CoMo2Ni3GeSi5 [P4mm] / DFT-r2SCAN / mean atomic volume: 13 Å^3/atom
ordered Ta<sub>0.5</sub>Nb<sub>0.5</sub>C [P-6m2], under an applied pressure of 20 GPa / DFT (LDA) / mean atomic volume: 10 Å^3/atom
Nb<sub>3</sub>Ru<sub>5</sub>Ir<sub>4</sub> [Pmmm] / MACE-MPA-0 (machine-learned potential) / mean atomic volume: 15 Å^3/atom
MgScSn<sub>6</sub> [P4/mmm] / DFT-r2SCAN / mean atomic volume: 25 Å^3/atom
4H-silver [P6<sub>3</sub>/mmc], ε_[11-20] = -1%, uniaxial / DFT-r2SCAN / mean atomic volume: 17 Å^3/atom; vs expt.: unstrained Ag (P63/mmc): volume = 18.04 Å³/atom (diffraction)
CoPt<sub>5</sub>Zn<sub>4</sub> [P4/mmm] / DFT-PBEsol / mean atomic volume: 14 Å^3/atom
VMoFe [P4/nmm] / DFT-PBEsol / mean atomic volume: 13 Å^3/atom
Ga5Al3As8 [R3m], -1% uniaxial strain along [11-20] / DFT-PBEsol / mean atomic volume: 23 Å^3/atom